DFT-r2SCAN gives BaCu<sub>4</sub>Se<sub>3</sub> (space group Cmcm) (ε<sub>biax</sub> = -1.5% in the (100) plane) a lattice parameter a of 4.151 Å, a b-axis length of 14.85 Å, a cell parameter along the c axis of 10.19 Å, a theoretical density of 6.644 g cm⁻³, an avg. NN distance r<sub>NN</sub> of 2.518 Å and a shortest Cu–neighbor distance in the first coordination shell of 2.386 Å. HSE06+D3 gives C10H10Au2Cl2N2O2 (space group P-1) a lattice parameter a of 8.777 Å, a b-axis length of 9.389 Å, a cell parameter along the c axis of 9.631 Å, a theoretical density of 2.981 g cm⁻³ and an avg. NN distance r<sub>NN</sub> of 1.266 Å. Measurements on C10H10Au2Cl2N2O2 (P-1) find a = 8.765, b = 9.348, c = 9.515 Å (single crystal, 150 K, single-crystal X-ray diffraction, on the paper's own axes). DFT-r2SCAN predicts that CrFeH (space group Pmma) (+1.5% biaxial strain in the (100) plane) has a lattice parameter a of 4.058 Å, a b-axis length of 2.619 Å, a cell parameter along the c axis of 4.430 Å, a theoretical density of 7.678 g cm⁻³, an avg. NN distance r<sub>NN</sub> of 1.819 Å and a shortest Cr–neighbor distance in the first coordination shell of 1.872 Å. DFT-r2SCAN predicts that YLu<sub>2</sub>Sc<sub>3</sub>Pd<sub>6</sub> (space group Immm) (under uniaxial strain of -0.5% in the [001] direction) has a lattice parameter a of 4.783 Å, a b-axis length of 6.745 Å, a cell parameter along the c axis of 14.25 Å, a theoretical density of 8.758 g cm⁻³, an avg. NN distance r<sub>NN</sub> of 2.881 Å and a shortest Y–neighbor distance in the first coordination shell of 2.950 Å. rVV10 gives C<sub>17</sub>H<sub>15</sub>NO<sub>4</sub> (space group P1) (ε<sub>biax</sub> = +2% in the (001) plane) a lattice parameter a of 6.249 Å, a b-axis length of 7.726 Å, a cell parameter along the c axis of 7.736 Å, a theoretical density of 1.426 g cm⁻³, an avg. NN distance r<sub>NN</sub> of 1.131 Å and a shortest C–neighbor distance in the first coordination shell of 1.087 Å. Measurements on C17H15NO4 (P1) find a = 6.472, b = 7.728, c = 7.996 Å (single crystal, 293.15 K, single-crystal X-ray diffraction, on the paper's own axes). DFT-r2SCAN gives PtPd<sub>2</sub>Al (space group Fmmm) a lattice parameter a of 7.562 Å, a b-axis length of 7.721 Å, a cell parameter along the c axis of 8.037 Å, a theoretical density of 12.31 g cm⁻³, an avg. NN distance r<sub>NN</sub> of 2.561 Å and a shortest Pd–neighbor distance in the first coordination shell of 2.514 Å. DFT-r2SCAN gives ZrTi2GeO8 (space group Cm) (at 2.5 GPa) a lattice parameter a of 10.57 Å, a b-axis length of 3.796 Å, a cell parameter along the c axis of 7.554 Å, a theoretical density of 4.545 g cm⁻³, an avg. NN distance r<sub>NN</sub> of 1.909 Å and a shortest O–neighbor distance in the first coordination shell of 1.861 Å. HSE06+D3 gives C<sub>3</sub>H<sub>12</sub>GaN (space group R3m) (under an applied pressure of 8 GPa) a lattice parameter a of 8.226 Å, a cell parameter along the c axis of 5.905 Å, a theoretical density of 1.898 g cm⁻³, an avg. NN distance r<sub>NN</sub> of 1.213 Å, a shortest H–neighbor distance in the first coordination shell of 1.086 Å and a maximum distance from H to its first-shell neighbors of 1.531 Å. When C3H12GaN (R3m) at ambient pressure is measured, a = 9.297, c = 6.665 Å (150 K, diffraction). DFT-PBEsol predicts that USbBi (space group P4/nmm) (ε<sub>biax</sub> = +3.6% in the (001) plane) has a lattice parameter a of 4.509 Å, a cell parameter along the c axis of 8.476 Å, a theoretical density of 10.96 g cm⁻³, an avg. NN distance r<sub>NN</sub> of 3.088 Å, a shortest Sb–neighbor distance in the first coordination shell of 3.038 Å and a maximum distance from Sb to its first-shell neighbors of 3.215 Å. DFT-PBEsol predicts that Ni<sub>4</sub>Pt<sub>4</sub>Cu (space group I4/mmm) (ε<sub>biax</sub> = -3% in the (110) plane) has a lattice parameter a of 7.953 Å, a cell parameter along the c axis of 3.558 Å, a theoretical density of 15.95 g cm⁻³, an avg. NN distance r<sub>NN</sub> of 2.503 Å, a shortest Cu–neighbor distance in the first coordination shell of 2.522 Å and a maximum distance from Cu to its first-shell neighbors of 2.730 Å. DFT-PBEsol gives FeAuSb<sub>4</sub> (space group P2/m) a lattice parameter a of 5.341 Å, a b-axis length of 3.876 Å, a cell parameter along the c axis of 6.502 Å, a theoretical density of 9.128 g cm⁻³, an avg. NN distance r<sub>NN</sub> of 2.523 Å and a β angle of the conventional unit cell of 90.08 degrees. PBE+U gives KMnNiF<sub>6</sub> (space group Imma) a lattice parameter a of 7.172 Å, a b-axis length of 7.712 Å and a cell parameter along the c axis of 10.08 Å. DFT-r2SCAN predicts that Ti<sub>2</sub>CdI<sub>4</sub> (space group C2/m) (ε<sub>biax</sub> = +1.6% in the (001) plane) has a lattice parameter a of 20.29 Å, a b-axis length of 3.794 Å, a cell parameter along the c axis of 6.649 Å, a theoretical density of 4.646 g cm⁻³, an avg. NN distance r<sub>NN</sub> of 2.941 Å and a shortest Cd–neighbor distance in the first coordination shell of 3.794 Å. DFT-PBEsol predicts that TaCo<sub>5</sub> (space group Cmmm) (spin-polarized, FM) has a lattice parameter a of 3.551 Å, a b-axis length of 10.71 Å, a cell parameter along the c axis of 3.545 Å, a theoretical density of 11.72 g cm⁻³ and an avg. NN distance r<sub>NN</sub> of 2.433 Å. DFT-PBEsol predicts that MnPtNiGa (space group F-43m) (under an applied pressure of 4 GPa) has a lattice parameter a of 5.911 Å, a theoretical density of 12.17 g cm⁻³, an avg. NN distance r<sub>NN</sub> of 2.560 Å, a shortest Ni–neighbor distance in the first coordination shell of 2.560 Å, a maximum distance from Ni to its first-shell neighbors of 2.560 Å and a volumetric strain of -1.992 %. DFT-HSE06 gives AgCuCdSiTe<sub>4</sub> (space group I-4) (ε<sub>biax</sub> = +0.8% in the (001) plane) a lattice parameter a of 6.309 Å, a cell parameter along the c axis of 12.10 Å, a theoretical density of 5.669 g cm⁻³, an avg. NN distance r<sub>NN</sub> of 2.621 Å, a shortest Ag–neighbor distance in the first coordination shell of 2.782 Å and a maximum distance from Ag to its first-shell neighbors of 2.782 Å. DFT-r2SCAN gives Ti<sub>3</sub>TaTl<sub>2</sub>C<sub>2</sub> (space group P3m1) (under an applied pressure of 6 GPa) a lattice parameter a of 3.120 Å, a cell parameter along the c axis of 14.03 Å, a theoretical density of 10.63 g cm⁻³, an avg. NN distance r<sub>NN</sub> of 2.331 Å, a shortest C–neighbor distance in the first coordination shell of 2.105 Å and a maximum distance from C to its first-shell neighbors of 2.179 Å. DFT-PBEsol predicts that CaCd<sub>2</sub>P<sub>2</sub> (space group P-3m1) has a lattice parameter a of 4.252 Å, a cell parameter along the c axis of 6.930 Å, a theoretical density of 5.002 g cm⁻³, an avg. NN distance r<sub>NN</sub> of 2.672 Å, a shortest Cd–neighbor distance in the first coordination shell of 2.600 Å and a maximum distance from Cd to its first-shell neighbors of 3.113 Å. In experiments on it, a = 4.277, c = 7.031 Å (CaAl2Si2 type, X-ray diffraction) and the density is 4.87 g/cm³ (CaAl2Si2 type, X-ray density, X-ray diffraction). DFT-HSE06 predicts that K<sub>3</sub>Ag<sub>3</sub>SbAs (space group R3m) has a lattice parameter a of 6.164 Å, a cell parameter along the c axis of 22.15 Å, a theoretical density of 4.357 g cm⁻³, an avg. NN distance r<sub>NN</sub> of 2.966 Å, a shortest K–neighbor distance in the first coordination shell of 3.365 Å and a maximum distance from K to its first-shell neighbors of 4.210 Å. DFT-PBEsol predicts that TiTa<sub>4</sub>Fe<sub>5</sub> (space group P4/mmm) (ε<sub>biax</sub> = +1.2% in the (001) plane) has a lattice parameter a of 3.041 Å, a cell parameter along the c axis of 14.89 Å, a theoretical density of 12.67 g cm⁻³, an avg. NN distance r<sub>NN</sub> of 2.611 Å, a shortest Fe–neighbor distance in the first coordination shell of 2.590 Å and a maximum distance from Fe to its first-shell neighbors of 3.041 Å. DFT-r2SCAN gives Mg<sub>5</sub>Zr<sub>3</sub> (space group I4/mmm) a lattice parameter a of 4.343 Å, a cell parameter along the c axis of 18.78 Å, a theoretical density of 3.705 g cm⁻³, an avg. NN distance r<sub>NN</sub> of 3.076 Å, a shortest Zr–neighbor distance in the first coordination shell of 3.071 Å and a maximum distance from Zr to its first-shell neighbors of 3.358 Å. DFT-PBEsol gives CoPt2Cu2Al (space group Fmm2) (at 12 GPa) a lattice parameter a of 4.576 Å, a b-axis length of 7.670 Å, a cell parameter along the c axis of 8.616 Å, a theoretical density of 13.25 g cm⁻³, an avg. NN distance r<sub>NN</sub> of 2.365 Å and a shortest Pt–neighbor distance in the first coordination shell of 2.505 Å. DFT-r2SCAN predicts that Bi2Ir2O7 (space group Fd-3m) has a lattice parameter a of 10.36 Å, a theoretical density of 10.92 g cm⁻³, an avg. NN distance r<sub>NN</sub> of 2.079 Å, a shortest Ir–neighbor distance in the first coordination shell of 2.018 Å and a maximum distance from Ir to its first-shell neighbors of 2.018 Å. In experiments on it, a = 10.325 Å (cubic pyrochlore, powder, quoted from earlier report). r²SCAN+D3(BJ) gives alpha-Bi<sub>2</sub>SeO<sub>5</sub> a lattice parameter a of 11.36 Å, a b-axis length of 16.27 Å, a cell parameter along the c axis of 5.480 Å, a theoretical density of 7.567 g cm⁻³, an avg. NN distance r<sub>NN</sub> of 1.928 Å and a shortest Se–neighbor distance in the first coordination shell of 1.696 Å. In experiments on it, a = 11.425, b = 16.244, c = 5.487 Å (293 K, diffraction, on the paper's own axes). DFT-r2SCAN gives pyrite lithium superoxide (under an applied pressure of 2.5 GPa) a lattice parameter a of 4.709 Å, a theoretical density of 2.476 g cm⁻³, an avg. NN distance r<sub>NN</sub> of 1.574 Å, a shortest O–neighbor distance in the first coordination shell of 1.340 Å, a maximum distance from O to its first-shell neighbors of 1.340 Å and a volumetric strain of -3.796 %. DFT-PBEsol gives DyRuNi (space group Imma) a lattice parameter a of 5.010 Å, a b-axis length of 5.086 Å, a cell parameter along the c axis of 7.443 Å, a theoretical density of 11.29 g cm⁻³, an avg. NN distance r<sub>NN</sub> of 2.666 Å and a shortest Ni–neighbor distance in the first coordination shell of 2.543 Å. DFT-r2SCAN predicts that Zn<sub>2</sub>Ge<sub>2</sub>PAs<sub>3</sub> (space group P1) (under uniaxial strain of -2% in the [100] direction) has a lattice parameter a of 6.703 Å, a b-axis length of 6.848 Å, a cell parameter along the c axis of 7.989 Å, a theoretical density of 5.082 g cm⁻³, an avg. NN distance r<sub>NN</sub> of 2.369 Å and a shortest As–neighbor distance in the first coordination shell of 2.370 Å. DFT-r2SCAN predicts that Mg<sub>4</sub>IrPtIn<sub>2</sub> (space group P-6m2) has a lattice parameter a of 4.621 Å, a cell parameter along the c axis of 8.399 Å, a theoretical density of 7.634 g cm⁻³ and an avg. NN distance r<sub>NN</sub> of 2.708 Å. DFT-r2SCAN gives Ca3HfSnO7 (space group I4mm) a lattice parameter a of 4.047 Å, a cell parameter along the c axis of 19.97 Å, a theoretical density of 5.376 g cm⁻³ and an avg. NN distance r<sub>NN</sub> of 2.115 Å. DFT-r2SCAN gives Hf2Nb2B3 (space group C2/m) (-1% biaxial strain in the (001) plane) a lattice parameter a of 10.81 Å, a b-axis length of 3.364 Å, a cell parameter along the c axis of 5.705 Å, a theoretical density of 9.405 g cm⁻³, an avg. NN distance r<sub>NN</sub> of 2.272 Å and a shortest B–neighbor distance in the first coordination shell of 2.233 Å. DFT-r2SCAN predicts that La<sub>2</sub>NiSb (space group Pnma) (under uniaxial strain of -2% in the [001] direction) has a lattice parameter a of 8.320 Å, a b-axis length of 4.619 Å, a cell parameter along the c axis of 11.51 Å, a theoretical density of 6.884 g cm⁻³, an avg. NN distance r<sub>NN</sub> of 2.716 Å and a shortest La–neighbor distance in the first coordination shell of 2.651 Å. Measurements on La2NiSb (Pnma) find a = 8.256, b = 4.522, c = 11.955 Å (powder and single-crystal X-ray diffraction, on the paper's own axes). DFT-r2SCAN gives Mg<sub>4</sub>Rh<sub>2</sub>PtAu (space group R-3m) a lattice parameter a of 4.421 Å, a cell parameter along the c axis of 21.66 Å, a theoretical density of 9.447 g cm⁻³, an avg. NN distance r<sub>NN</sub> of 2.680 Å, a shortest Rh–neighbor distance in the first coordination shell of 2.683 Å and a maximum distance from Rh to its first-shell neighbors of 2.732 Å.